According to MS2, Pb₂Cd₂CuAu in No. 22 has a calculated band gap of 0.00 eV.
According to DFT-PBEsol, half-Heusler CoTiAs has a calculated band gap of 1.35 eV.
According to DFT-PBE, rock-salt PbTe (-1.2% uniaxial strain along [001]) has a calculated band gap of 0.87 eV. Measurements on unstrained PbTe (cubic, Fm-3m) find a band gap of 0.29 eV (300 K).
According to DFT-PBE, Cs2BaHfS4 in P-3m1 has a calculated band gap of 0.00 eV.
At the DFT-PBEsol level, ZrFe4Al8 in I4/mmm (spins alternating (101) planes) shows a calculated band gap of 0.00 eV.
According to GW (G0W0@PBEsol), double perovskite NbYBa₂O₆ has a calculated band gap of 4.57 eV. Experimentally, NbYBa2O6 (Fm-3m) has a band gap of 3.8 eV (powder, diffuse reflectance).
According to DFT (LDA), β-P₄S₅ (+3.6% shear strain between [100] and [010]) has a calculated band gap of 2.05 eV.
According to DFT (LDA), PtNi in No. 166 (-1% biaxial strain in the (0001) plane) has a calculated band gap of 0.00 eV. Experimentally, unstrained Pt0.5Ni0.5 (alloy, disordered fcc, Fm-3m) has a band gap of 0 eV (a metal, no gap).
At the HSE06@PBE level, alpha-AlLiO₂ (+1% biaxial strain in the (0001) plane, other dimensions held) shows a calculated band gap of 8.00 eV.
At the DFT-PBEsol level, NaScO2 in I41/amd (at 6 GPa) shows a calculated band gap of 3.46 eV.
According to DFT (LDA), wurtzite AlP in No. 186 has a calculated band gap of 1.79 eV. Measurements on AlP (F-43m) find a band gap of 2.45 eV (300 K).
According to DFT-PBE, ZnHgMgSe₃ in No. 156 (on the lattice of MgHgZnS3) has a calculated band gap of 0.00 eV.
According to DFT-PBEsol, PbTiBa₂O₆ in No. 38 (+1.2% biaxial strain in the (100) plane) has a calculated band gap of 0.81 eV.
At the GW (G0W0@PBEsol) level, ZnBaPF in No. 129 shows a calculated band gap of 1.19 eV.
At the DFT (LDA) level, MoN in No. 194 (+0.8% biaxial strain in the (0001) plane) shows a calculated band gap of 0.00 eV. Measurements on unstrained MoN (phase not stated) find a band gap of 0 eV (a metal, no gap).
According to B3LYP, wurtzite InSb (remark: doubtful: the run may have ended in a false, metastable or unconverged electronic or spin state) has a calculated band gap of 0.00 eV. As measured, InSb (zincblende, F-43m) has a band gap of 0.18 eV (298 K).
At the optB88-vdW level, InAlAsBi in P3m1 (on the lattice of InAlAsSb) shows a calculated band gap of 0.00 eV.
At the HSEsol level, AlGaAs₂ in No. 8 shows a calculated band gap of 1.86 eV.
At the HSE06@PBE level, Cd10SSe9 in Cm (+4.5% shear strain between [010] and [100]) shows a calculated band gap of 1.32 eV.
At the r2SCAN0 level, 3R-MoSe₂ in No. 160 (+1.5% biaxial strain in the (0001) plane, other dimensions held) shows a calculated band gap of 1.96 eV. In experiments on MoSe2 (3-layer polytype, R3m), the optical gap is 1.51 eV (nanostructure, 2 layers, photoluminescence).
According to DFT-PBE, Zr₃HfO₈ in No. 166 (at 2.5 GPa) has a calculated band gap of 3.39 eV.
At the DFT-PBEsol level, Sn₆Mn₆Hf in No. 191 (spins alternating (10-11) planes) shows a calculated band gap of 0.00 eV.
At the DFT-PBEsol level, In₂Cu in No. 225 shows a calculated band gap of 0.00 eV.
According to DFT-PBEsol, NbSrO₃ in No. 221 (on the lattice of SrFeO3) has a calculated band gap of 0.00 eV.